How well do first-principles methods describe RbFeCl3·2H2O (Pcca)?

Volume. Experiment gives 15.50 Å³/atom (diffraction). Calculations give 15.84 Å³/atom with r2SCAN+U.